DFT results

compound, space group, functional, result, observed
trigonal Cd2 Mg1 Se6 Zn3, "P31m, no. 157", PET-OMat-S (machine-learned potential), shear modulus (Hill average) 19.44 GPa; Young's modulus (Hill average) 51.47 GPa; highest zone-centre vibration of the computed cell 283.9 cm⁻¹; energy of mixing from MgZnSe2 and CdZnSe2 in the P3m1 structure -0.614 meV/atom, -
triclinic Ge2 O8 Si1 Sn1, "P-1, no. 2", rigid-ion Morse (force field), shear modulus (Hill average) 143.9 GPa; Young's modulus (Hill average) 366.5 GPa; highest zone-centre vibration of the computed cell 957.0 cm⁻¹; energy of mixing from SnGeO4 and SiGeO4 in the P21/c structure 21.79 meV/atom; Poisson's ratio (Hill average) 0.274; longitudinal speed of sound in a polycrystal 8.791 km/s, -
trigonal Cd6 S5 Se1, "P3m1, no. 156", GGA-PBEsol, shear modulus (Hill average) 16.74 GPa; Young's modulus (Hill average) 45.95 GPa; elastic constant C11 83.52 GPa; elastic constant C12 51.14 GPa, -
tetragonal Al4 Cu1 Rh1, "I422, no. 97", PET-MAD-S 1.6 (machine-learned potential), shear modulus (Hill average) 18.33 GPa; Young's modulus (Hill average) 52.16 GPa; elastic constant C11 139.6 GPa; elastic constant C12 133.4 GPa; elastic constant C13 82.94 GPa; elastic constant C33 143.3 GPa, -
Ga2AlInO6, R3, SevenNet-0+D3(BJ) (machine-learned potential), shear modulus (Hill average) 80.15 GPa; Young's modulus (Hill average) 211.2 GPa; highest zone-centre vibration of the computed cell 661.1 cm⁻¹; energy of mixing from GaAlO3 and GaInO3 in the R-3 structure 27.22 meV/atom; Poisson's ratio (Hill average) 0.317; longitudinal speed of sound in a polycrystal 6.989 km/s, -
AlAg, P4/mmm, MACE-MPA-0 (machine-learned potential), shear modulus (Hill average) 13.84 GPa; Young's modulus (Hill average) 39.16 GPa; energy of mixing from Al and Ag in the Fm-3m structure -16.88 meV/atom; Poisson's ratio (Hill average) 0.415; longitudinal speed of sound in a polycrystal 3.774 km/s; transverse speed of sound in a polycrystal 1.440 km/s, -
tetragonal SrTiO3, I4/mcm, r²SCAN, shear modulus (Hill average) 101.8 GPa; Young's modulus (Hill average) 258.4 GPa; elastic constant C11 333.8 GPa; elastic constant C12 90.59 GPa; elastic constant C13 121.6 GPa; elastic constant C33 344.1 GPa, "SrTiO3 (Pm-3m): Young's modulus 285 GPa; SrTiO3 (perovskite, Pm-3m): shear modulus 117 GPa (isotropic aggregate value)"
monoclinic Hf1 S2 Se2 Sn1, "P2/m, no. 10", PET-OMat-S+D3(BJ) (machine-learned potential), shear modulus (Hill average) 22.00 GPa; Young's modulus (Hill average) 55.24 GPa; Poisson's ratio (Hill average) 0.256, -
orthorhombic Al3 As1 P2, "Cmc21, no. 36", GFN1-xTB (tight binding), shear modulus (Hill average) 34.86 GPa; Young's modulus (Hill average) 89.56 GPa; highest zone-centre vibration of the computed cell 401.2 cm⁻¹; energy of mixing from AlP and AlAs in the P63mc structure -27.38 meV/atom, -
CsSnI2Cl, P4/mmm, PET-OMAD-S (machine-learned potential), shear modulus (Hill average) 8.50 GPa; Young's modulus (Hill average) 22.12 GPa; highest zone-centre vibration of the computed cell 68.03 cm⁻¹; Poisson's ratio (Hill average) 0.302; longitudinal speed of sound in a polycrystal 2.626 km/s; transverse speed of sound in a polycrystal 1.399 km/s, -
monoclinic Ga1 In3 Sb4, "Cm, no. 8", GGA-PBE, shear modulus (Hill average) 20.37 GPa; Young's modulus (Hill average) 51.89 GPa; Poisson's ratio (Hill average) 0.274; Vickers hardness (empirical estimate) 3.076 GPa; longitudinal speed of sound in a polycrystal 3.490 km/s; transverse speed of sound in a polycrystal 1.948 km/s, -
tetragonal As2 Ba1 Co1 Cu1, "I-4m2, no. 119", PET-OMat-S (machine-learned potential), shear modulus (Hill average) 27.63 GPa; Young's modulus (Hill average) 71.58 GPa; elastic constant C11 114.7 GPa; elastic constant C12 25.02 GPa; elastic constant C13 47.19 GPa; elastic constant C33 65.37 GPa, -
triclinic S1 Sb8 Se5 Te6, "P1, no. 1", PET-OMAD-S+D3(BJ) (machine-learned potential), shear modulus (Hill average) 22.84 GPa; Young's modulus (Hill average) 59.17 GPa; highest zone-centre vibration of the computed cell 210.3 cm⁻¹; energy of mixing from Sb4S3Te3 and Sb4Se3Te3 in the P1 structure 0.730 meV/atom, -
WMoTe4, P-6m2, rev-vdW-DF2, shear modulus (Hill average) 32.03 GPa; Young's modulus (Hill average) 75.94 GPa; elastic constant C11 129.6 GPa; elastic constant C12 28.64 GPa, -
Ga2SbP, P-4m2, GGA-PBE, shear modulus (Hill average) 36.39 GPa; Young's modulus (Hill average) 89.90 GPa; energy of mixing from GaSb and GaP in the F-43m structure 74.70 meV/atom; Poisson's ratio (Hill average) 0.235; longitudinal speed of sound in a polycrystal 4.669 km/s; transverse speed of sound in a polycrystal 2.748 km/s, -
cubic Cd4 S1 Se3, "P-43m, no. 215", Stillinger-Weber (force field), shear modulus (Hill average) 33.47 GPa; Young's modulus (Hill average) 83.55 GPa; energy of mixing from CdS and CdSe in the F-43m structure 3.547 meV/atom, -
orthorhombic Ge1 Ni2 Y2, "Immm, no. 71", PET-OMat-S (machine-learned potential), shear modulus (Hill average) 35.50 GPa; Young's modulus (Hill average) 94.48 GPa; Poisson's ratio (Hill average) 0.331; longitudinal speed of sound in a polycrystal 4.598 km/s; transverse speed of sound in a polycrystal 2.313 km/s; elastic Debye temperature 292.5 K, -
MoW2Re, Ama2, SevenNet-0 (machine-learned potential), shear modulus (Hill average) 82.31 GPa; Young's modulus (Hill average) 228.8 GPa; highest zone-centre vibration of the computed cell 255.6 cm⁻¹; energy of mixing from W3Re and Mo3Re in the Pm-3n structure -20.48 meV/atom; Poisson's ratio (Hill average) 0.390; longitudinal speed of sound in a polycrystal 5.207 km/s, -
monoclinic C4 Ca1 Mg1 O12 Sr2, "Pm, no. 6", GGA-PBE, shear modulus (Hill average) 26.69 GPa; Young's modulus (Hill average) 70.85 GPa; highest zone-centre vibration of the computed cell 1550 cm⁻¹; energy of mixing from SrCaC2O6 and SrMgC2O6 in the Pmc21 structure -6.437 meV/atom; Poisson's ratio (Hill average) 0.328; longitudinal speed of sound in a polycrystal 5.634 km/s, -
triclinic As3 P1 Pd2, "P1, no. 1", LDA, shear modulus (Hill average) 50.21 GPa; Young's modulus (Hill average) 129.7 GPa; highest zone-centre vibration of the computed cell 384.2 cm⁻¹; energy of mixing from PdAs2 and PdP2 in the C2/c structure 15.25 meV/atom; Poisson's ratio (Hill average) 0.292; longitudinal speed of sound in a polycrystal 4.885 km/s, -
rhombohedral S2 Se2 Te1 Zn5, "R3m, no. 160", Stillinger-Weber (force field), shear modulus (Hill average) 34.24 GPa; Young's modulus (Hill average) 91.20 GPa; elastic constant C11 155.5 GPa; elastic constant C12 76.47 GPa; elastic constant C13 58.77 GPa; elastic constant C33 123.6 GPa, -
rhombohedral Hf3 N4 Zr1, "R-3m, no. 166", PET-OMat-S (machine-learned potential), shear modulus (Hill average) 134.6 GPa; Young's modulus (Hill average) 342.0 GPa; elastic constant C11 419.7 GPa; elastic constant C12 150.1 GPa; elastic constant C13 177.5 GPa; elastic constant C33 382.2 GPa, -
monoclinic Ge1 Li2 O4 Zn1, "C2/m, no. 12", rigid-ion Morse (force field), shear modulus (Hill average) 68.22 GPa; Young's modulus (Hill average) 177.0 GPa, -
monoclinic Al3 As2 Ga2 P3, "Cm, no. 8", PET-OMAD-S (machine-learned potential), shear modulus (Hill average) 40.27 GPa; Young's modulus (Hill average) 102.4 GPa, -